DFT results

Within PBEsol+DMFT, a (001) film of ZrTiSi (about 7 Å thick (on the ordered crystal's own axes), with Hf for the outermost Zr) is found to have a calculated VBM–CBM gap of 0.00 eV.
Within r2SCAN+D3(BJ), substitutional Sb on the Ge site (SbGe) in CaMgGe [P4/nmm] (1 out of 8) (remark: doubtful: the moment doesn't fit the electron count, so bands are partly filled on this k-mesh) is found to have a cell spin magnetic moment of 0.811 μB and a largest local spin magnetic moment μ_spin of 0.041 μB.
Within r²SCAN, a neutral Zr vacancy (VZr) (15-fold site) in Zr3InN [Cmcm] (30-site supercell, all Δμ = 0 relative to the elemental phases) is found to have an E_form of 3.34 eV.
Within sX-LDA, the (11-20) facet of SrPb2Te3 [P-3m1] (6.9-Å-thick slab) (remark: doubtful: it includes the strain energy of another functional's geometry) is found to have a surface energy γ of 0.62 J/m2.
Within r²SCAN, substitutional Li on the Mg site (LiMg) in MgAu3Cu [C2/c] (1 out of 6) is found to have a substitution energy of 0.13 eV.
Within r2SCAN+D3(BJ), a nanosheet of MoVS3Se [Cm] (thickness of 2 layers) is found to have an average distance from each atom to its closest neighbor of 2.375 angstrom, a height difference Δz between the highest and lowest atoms of 9.281 angstrom and an average interlayer distance d of 6.138 angstrom.
Within r²SCAN, Ag6Cu3AlIn2 [C2/m] is found to have a density of electronic states g(E) within roughly 0.4 eV on either side of the Fermi level of 0.289 states/eV per atom and a mixing energy relative to Ag2CuAl and Ag2CuIn in the P4/mmm structure of 4.709 meV/atom.
Experimentally, undoped Sr3Sc2Cu2O5Se2 (I4/mmm) has a band gap of 2.9 eV. Within HSE, substitutional Sb on the Se site (SbSe) in Sr3Sc2Cu2O5Se2 [I4/mmm] (1 out of 4) is found to have a calculated widest DOS gap near the Fermi level EF of 2.110 eV and a calculated HOMO-LUMO gap of 0.000 eV.
Within r2SCAN+D3(BJ)-ATM, Ag substituting for Cd in CdZnO2 [Pna21] (1 in 8) is found to have a cell spin magnetic moment of 1 μB and a largest local spin magnetic moment μ_spin of 0.310 μB.
Within GGA-PBEsol, a neutral Ga-on-In antisite (site 2 of 3) in In3GaAl2P6 [Pm] (24-atom cell, from the pure elements) is found to have an E_form of -0.38 eV.
A film, in (110) orientation, of LaCu2SnSb (approximately 9 Å in thickness, {100}-oriented in the parent tetragonal frame, gold in place of the outermost copper) was studied in BLYP, where its work function equals 3.43 eV.
Within HSE, Ca2ZnNAs [P21/m] is found to have a formation enthalpy of -0.94 eV atom⁻¹.
The neutral N interstitial (N_{i}) in Mg9In2Al [P4/mmm] (48-site supercell, all Δμ = 0 relative to the elemental phases) was studied in r2SCAN+rVV10+SOC (remark: doubtful: it includes the strain energy of another functional's geometry), where its E_form equals -0.92 eV.
The (11-20) facet of KHBr2 [P63/mmc] (12.8-Å-thick slab) was studied in r²SCAN, where its electron affinity χ equals 1.43 eV.
A neutral Nb vacancy in CaTiNbIr2 [I-4m2] (25-atom cell) was studied in r²SCAN, where its density of electronic states g(E) within roughly 0.4 eV on either side of the Fermi level equals 0.675 states/eV per atom.
A neutral Zn vacancy (VZn) (next to 4 Te) in CdZn3Se2Te2 [Pmm2] (32-atom host supercell) was studied in r²SCAN, where its average outward displacement of the defect's nearest neighbors equals -0.192 angstrom and its maximum host-atom displacement equals 0.206 angstrom.